EAM (force field) gives NiCo5Pd2 (space group P3m1) ((0001) in-plane biaxial strain of -3%) a volume of 11.8 Å³ per atom.
PBE gives Na3ScI6 (space group Fm-3m) a volume of 42.5 Å³ per atom.
PBE predicts that Mg3ZnO4 (space group Pm-3m) (+1.5% [001]/[110] shear strain) has an energy relative to the unstrained cell of 0.882 meV/atom and a shear stress of 1.892 GPa.
PBEsol predicts that SrLaInO4 (space group I4mm) has a lowest optical phonon at the zone centre (negative if imaginary) of -101.9 cm⁻¹, a mean electronic relative permittivity of 4.533, a long-wavelength refractive index (mean over directions) of 2.129 and a birefringence (extraordinary less ordinary index) of 0.077.
r2SCAN gives Sr3Ni10O17 (space group C2/m) a largest spin moment on one atom of 1.780 μB.
PET-OMAD-S (machine-learned potential) predicts that Zn3SiO5 (space group P4/nmm) (-0.5% biaxial strain in the (001) plane) has an energy relative to the unstrained cell of 0.340 meV/atom and a mean in-plane stress, positive in tension of -1.040 GPa.
PBE predicts that LaBiAl2O6 (space group R32) has a mean electron effective mass of 0.33 electron masses.
HSE06 gives TlAuS2 (space group P63/mmc) a theoretical band gap of 0.00 eV.
r2SCAN gives MoTaS4 (space group P-6m2) (remark: doubtful: it includes the strain energy of another functional's geometry) a formation energy of -1.07 eV per atom.
r2SCAN gives ZrAl (space group P4/mmm) a volume of 19.2 Å³ per atom.
PW91 gives RuCoSi4 (space group P4/mmm) (remark: doubtful: it includes the strain energy of another functional's geometry) a formation energy of -0.30 eV per atom.
WC predicts that HfZr2Ti3N6 (space group Cm) has a density of states within about 0.4 eV of the Fermi level of 0.372 states/eV per atom.
PBEsol predicts that Ga2Al2SnO8 (space group C2/m) (+1% biaxial strain in the (100) plane) has a theoretical band gap of 2.75 eV.
PBEsol predicts that Zr2HfCN2 (space group I4/mmm) has a volume of 12.0 Å³ per atom.
PBEsol predicts that normal spinel MnGa2O4 (ε_[110] = -1.5%, uniaxial) has a density of 5.750 g/cm³, a mean distance to the nearest neighbour of 2.000 Å, a shortest distance from Mn to its first shell of neighbours of 2.010 Å, a longest distance from Mn to its first shell of neighbours of 2.013 Å and a mean transverse strain of 0.500 %.
PBEsol predicts that M'-LuTaO4 (space group P2/c) (+3% equibiaxial strain in (001), other strain components zero) has a mean distance to the nearest neighbour of 1.988 Å, a shortest distance from Lu to its first shell of neighbours of 2.223 Å and a longest distance from Lu to its first shell of neighbours of 2.768 Å.
r2SCAN predicts that MnRuCo2Pt2Ni2 (space group P4/mmm) ((001) in-plane biaxial strain of -3.6%) has a density of states within about 0.4 eV of the Fermi level of 0.747 states/eV per atom, a spin polarisation near the Fermi level of -12.59 %, a largest spin moment on one atom of 3.658 μB, an energy relative to the unstrained cell of 29.55 meV/atom and a mean in-plane stress, positive in tension of -11.03 GPa.
PET-OMAD-S (machine-learned potential) predicts that wurtzite CdTe (space group P63mc) has a volume of 34.3 Å³ per atom. As measured, CdTe (F-43m) has a volume of 34.01 Å³/atom (diffraction).
mBJ gives MnCdTe2 (space group R3m) (spins alternating (10-11) planes) a net magnetic moment of 0.00 μB per atom.
r2SCAN predicts that MgPb2TeO6 (space group Fm-3m) has a lattice constant a of 7.985 Å, a density of 8.640 g/cm³ and a mean distance to the nearest neighbour of 2.117 Å. In the lab, it shows a = 7.998 Å (diffraction).
PBEsol predicts that Sc5AlN6 (space group C2/m) (ε = +2.25% along [100], all other strain components zero) (remark: doubtful: the gap is so narrow that the bands may be crossed or inverted) has a theoretical band gap of 0.06 eV.
PBEsol predicts that In3GaN2As2 (space group P3m1) has a formation energy of 0.02 eV per atom.
PET-MAD-S 1.6 (machine-learned potential) gives WMoP3As (space group Cm) a shear modulus (Hill average) of 111.1 GPa, a Young's modulus (Hill average) of 269.2 GPa, a Poisson's ratio (Hill average) of 0.211, a longitudinal speed of sound in a polycrystal of 6.139 km/s, a transverse speed of sound in a polycrystal of 3.714 km/s and an elastic Debye temperature of 491.5 K.
PBE gives K2Na2OBr2 (space group I4/mmm) a volume of 29.6 Å³ per atom.
r²SCAN+rVV10 predicts that In2GaNSb2 (space group Imm2) has a density of states within about 0.2 eV of the Fermi level of 0.390 states/eV per atom.
PBE gives CeOTe (space group P3m1) ((11-20) in-plane biaxial strain of -0.8%) a volume of 25.2 Å³ per atom.
PBE+U gives Gd2Si2O7 (space group C2/m) a largest spin moment on one atom of 6.840 μB.
AM05 predicts that MnCoNi6 (space group P4/mmm) ((001) in-plane biaxial strain of -0.8%) (remark: doubtful: it includes the strain energy of another functional's geometry) has an energy relative to the unstrained cell of 0.652 meV/atom.
PBEsol predicts that Ti2V2CN (space group I-4m2) has a formation energy of -0.88 eV per atom.
PBEsol gives TaWO4 (space group P-421m) (+3% uniaxial strain along [100]) a density of states within about 0.4 eV of the Fermi level of 0.377 states/eV per atom, an energy relative to the unstrained cell of 5.569 meV/atom and a uniaxial stress, positive in tension of 5.650 GPa.
PBE gives Li5SbO (space group F-43m) a theoretical band gap of 0.82 eV.
MACE-MPA-0 (machine-learned potential) predicts that CaRu2PAs (space group I4mm) has a shear modulus (Hill average) of 50.39 GPa, a Young's modulus (Hill average) of 128.4 GPa, an elastic constant C11 of 213.3 GPa, an elastic constant C12 of 68.87 GPa, an elastic constant C13 of 50.34 GPa and an elastic constant C33 of 122.5 GPa.